{"compound": "orthorhombic ordered Zn₀.₂₅Hg₀.₇₅S₀.₇₅Te₀.₂₅", "space_group": "Pmn2₁, orthorhombic", "method": "r2SCAN-L", "remark": "doubtful: it includes the strain energy of another functional's geometry", "formation energy from the elements [eV per atom]": -0.30}
{"compound": "Hf3Zr3As3P2N", "space_group": "Cm", "method": "optB86b-vdW", "remark": "doubtful: it includes the strain energy of another functional's geometry", "formation energy from the elements [eV per atom]": -1.30}
{"compound": "trigonal SrRh₂P₂", "space_group": "P3₂21, trigonal", "method": "DFT-PBEsol", "formation energy from the elements [eV per atom]": -1.04}
{"compound": "tetragonal HfPd₆Cd", "space_group": "P4/mmm, tetragonal", "method": "rMS-RPBEl", "formation energy from the elements [eV per atom]": -0.60}
{"compound": "Ru3NiSi2", "space_group": "P-4m2", "method": "r2SCAN+rVV10", "formation energy from the elements [eV per atom]": -0.20}
{"compound": "orthorhombic CuC₂N₃", "space_group": "Cmcm, orthorhombic", "method": "rVV10", "formation energy from the elements [eV per atom]": 0.24}
{"compound": "tetragonal GaN", "space_group": "P4₂/mnm, tetragonal", "method": "vdW-DF3-opt2", "formation energy from the elements [eV per atom]": -0.53, "measured": "GaN (P63mc): formation enthalpy -160 kJ/mol (298 K, thermochemical tables)"}
{"compound": "tetragonal Cs₂Sr₂PBi", "space_group": "P4mm, tetragonal", "method": "WC", "remark": "doubtful: it includes the strain energy of another functional's geometry", "formation energy from the elements [eV per atom]": -0.74}
{"compound": "Cd5ZnSTe5", "space_group": "P3m1", "method": "DFT-r2SCAN", "formation energy from the elements [eV per atom]": -0.57}
{"compound": "monoclinic CaZn₃Se₄", "space_group": "Pm, monoclinic", "method": "WC", "remark": "doubtful: it includes the strain energy of another functional's geometry", "formation energy from the elements [eV per atom]": -0.87}
{"compound": "TaVNi6", "space_group": "Cmmm", "method": "DFT-r2SCAN", "formation energy from the elements [eV per atom]": -0.27}
{"compound": "trigonal In₆N₃PAs₂", "space_group": "P31m, trigonal", "method": "DFT-PBEsol", "formation energy from the elements [eV per atom]": 0.12}
{"compound": "HfIrCu", "space_group": "Cmcm", "method": "PET-OMAD-S (machine-learned potential)", "formation energy from the elements [eV per atom]": -0.62}
{"compound": "trigonal LiLuSTe", "space_group": "P3m1, trigonal", "method": "mBEEF", "formation energy from the elements [eV per atom]": -1.68}
{"compound": "rhombohedral Pb₂SnBr₆", "space_group": "R-3m, rhombohedral", "method": "DFT (LDA)", "formation energy from the elements [eV per atom]": -1.12}
{"compound": "hexagonal Co₆ZnGaSn₄", "space_group": "P6/mmm, hexagonal", "method": "rMS-RPBEl", "remark": "doubtful: it includes the strain energy of another functional's geometry", "formation energy from the elements [eV per atom]": -0.07}
{"compound": "hexagonal MoReSi", "space_group": "P-62m, hexagonal", "method": "DFT (LDA)", "formation energy from the elements [eV per atom]": -0.26}
{"compound": "hexagonal TiCu₂", "space_group": "P6/mmm, hexagonal", "method": "DFT-PBEsol", "formation energy from the elements [eV per atom]": -0.13}
{"compound": "orthorhombic ordered MgHf₀.₅Ti₀.₅Ag₄", "space_group": "Immm, orthorhombic", "method": "r2SCAN+SOC", "remark": "doubtful: it includes the strain energy of another functional's geometry", "formation energy from the elements [eV per atom]": -0.07}
{"compound": "tetragonal Au₂ZnSiO₄", "space_group": "I-4, tetragonal", "method": "DFT-r2SCAN", "formation energy from the elements [eV per atom]": -1.24}
{"compound": "rhombohedral RbScC₂O₆", "space_group": "R-3, rhombohedral", "method": "optB86b-vdW", "formation energy from the elements [eV per atom]": -2.27}
{"compound": "trigonal YCu₂P₂", "space_group": "P-3m1, trigonal", "method": "LDA+SOC", "remark": "doubtful: it includes the strain energy of another functional's geometry", "formation energy from the elements [eV per atom]": -0.78}
{"compound": "monoclinic ordered WS₁.₂₅Se₀.₇₅", "space_group": "Pm, monoclinic", "method": "rVV10", "formation energy from the elements [eV per atom]": -0.62}
{"compound": "monoclinic In₂SiBi₂", "space_group": "C2/m, monoclinic", "method": "BLYP", "remark": "doubtful: it includes the strain energy of another functional's geometry", "formation energy from the elements [eV per atom]": 0.37}